Calculated properties

Q: What does r2SCAN give for CsBi2CuS4 (Cmc21)?
A: The calculated energy gap is 0.71 eV.

Task: estimate the PBEsol result for HfZr2C2 (C2/m).
Answer: calculated energy gap 0.00 eV

Q: What does HSE06 give for PbSb2O6 (P-31m)?
A: The calculated energy gap is 3.34 eV.
Measurements on it find an optical gap of 3.54 eV (taking the edge as indirect, at an unstated temperature, by diffuse reflectance, on a powder).

Task: estimate the DD-r2SCANH with spin-orbit coupling result for TlGaSe2 (I4/mcm).
Answer: calculated energy gap 1.03 eV
Measurements on TlGaSe2 (C2/c) find a band gap of 1.93 eV.

Task: estimate the HSE06 result for LN-type ZnSnO3.
Answer: calculated energy gap 3.15 eV
Experimentally, ZnSnO3 (R3c) has a band gap of 3.4 eV.

Q: What does PBEsol give for Ti3Si (Cmcm)?
A: The calculated energy gap is 0.00 eV.

Q: What does HSE06 give for K2Na2OBr2 (I4/mmm)?
A: The calculated energy gap is 3.29 eV.

Task: estimate the r2SCAN+rVV10 result for BiNbO4 (Pnna).
Answer: calculated energy gap 3.41 eV
When BiNbO4 (Pnna) is measured, the optical gap is 3.08 eV (at an unstated temperature, by diffuse reflectance, on a polycrystal).